Simulation summary

crystal	space group	case	functional	remark	result	lab value
Fe$_{2}$VSc	P4/mmm	-	r²SCAN-L	doubtful: it includes the strain energy of another functional's geometry	formation energy -0.10 eV per atom	-
K$_{2}$HF	R$\bar{3}$m	(10$\bar{1}$0) face, 6.7 Å film	r²SCAN+D4	-	surface energy 0.52 J/m²	-
NiRuW$_{2}$	I4/mmm	(100) face, 7.6 Å film	r²SCAN+rVV10	-	work function 4.71 eV	-
Ir$_{3}$Hf$_{2}$Sc$_{2}$	R$\bar{3}$m	silver-for-iridium substitution (11-fold site), 1 in 21	DFT-HSE06	-	density of states within about 0.4 eV of the Fermi level 0.248 states/eV per atom	-
Ti2MnTe6	-	neutral Te vacancy (next to 1 Mn and 2 Ti) in a sheet, 27-atom cell	DFT-PBEsol	-	density of states within about 0.4 eV of the Fermi level 0.561 states/eV per atom; spin polarisation near the Fermi level -21.68 %; largest spin moment on one atom 3.106 μB	-
AgMgSr	Pnma	-	PET-MAD-S 1.6 (machine-learned potential)	-	shear modulus (Hill average) 15.36 GPa; Young's modulus (Hill average) 40.22 GPa; Poisson's ratio (Hill average) 0.309; longitudinal speed of sound in a polycrystal 3.563 km/s; transverse speed of sound in a polycrystal 1.873 km/s; elastic Debye temperature 205.9 K	-
AlZnPd$_{4}$Zr$_{2}$	P$\bar{3}$m1	indium-for-palladium substitution (next to 4 Pd, 3 Zn and 4 Zr), 1 in 16	AM05	-	density of states within about 0.4 eV of the Fermi level 0.579 states/eV per atom	-
Rb4ICl7	Amm2	-	r²SCAN-L	doubtful: it includes the strain energy of another functional's geometry	energy of mixing from RbCl2 and RbI2 in the I4/mmm structure 41.17 meV/atom	-
LuTeH	P-6m2	-	HISS	-	calculated smallest direct gap 2.616 eV; hole mass (harmonic mean over directions) 0.196 m_e	-
La2SnSe5	Pbam	-	MACE-MPA-0 (machine-learned potential)	-	volume 25.9 Å³ per atom	-
Co2Pd2Ni3	Imm2	-	EAM (force field)	without LO-TO splitting	highest zone-center phonon 273 cm⁻¹	-
ordered Cr$_{2}$In$_{0.5}$Al$_{0.5}$C	P$\bar{6}$m2	-	BEEF-vdW	-	calculated band gap 0.00 eV	-
TaMo2Se6	Cm	sheet, 1 layer	vdW-DF2	doubtful: it includes the strain energy of another functional's geometry	formation energy -0.47 eV per atom	-
RhPtAl2	Cmmm	neutral Rh-on-Pt antisite, 32-atom cell	LAK	-	density of states within about 0.4 eV of the Fermi level 0.284 states/eV per atom	-
NbGaO$_{4}$	C2/m	tin-for-gallium substitution, 1 in 6	DFT-r2SCAN	-	calculated widest gap near the Fermi level 3.730 eV; calculated gap between filled and empty levels 0.377 eV	-
InSbSSe$_{2}$	-	neutral indium vacancy in a sheet, 35-atom cell	DFT-r2SCAN	doubtful: the cells may differ in a second way, such as a distortion that only some of them made, so their differences needn't come from the stated change	work function 5.63 eV	-
ZnAu$_{7}$	Fm$\bar{3}$m	-	DFT-HSE06	-	density of states within about 0.4 eV of the Fermi level 0.258 states/eV per atom	-
AgLiCs$_{2}$Cl$_{4}$	P4mm	-	MACE-MPA-0 (machine-learned potential)	-	volume 31.9 Å³ per atom	-
Pd$_{12}$ZrSc$_{3}$	P4/mmm	tantalum-for-scandium substitution (site 2 of 2), 1 in 6	DFT-r2SCAN	-	density of states within about 0.4 eV of the Fermi level 0.349 states/eV per atom	-
Cu$_{2}$O	Pn$\bar{3}$m	phosphorus-for-copper substitution, 1 in 32	r²SCANh	doubtful	calculated widest gap near the Fermi level 0.496 eV; calculated gap between filled and empty levels 0.496 eV	undoped Cu2O (cuprite, Pn-3m): band gap 2.17 eV (single crystal, 1.2 K, optical absorption)
In$_{3}$Cu$_{2}$Y$_{3}$	P31m	neutral indium vacancy, 24-atom cell	WC	-	density of states within about 0.4 eV of the Fermi level 0.707 states/eV per atom	-
RhLa$_{6}$Sb$_{2}$	P31m	-	DFT-HSE06	-	density of states within about 0.4 eV of the Fermi level 1.006 states/eV per atom	-
PtTi	P4/mmm	(110) face, 17.7 Å film	DFT-r2SCAN	-	calculated band gap 0.00 eV	-
RhFe$_{2}$Cr	I4/mmm	-	DFT-PBEsol	doubtful; without LO-TO splitting	highest zone-center phonon 263 cm⁻¹	-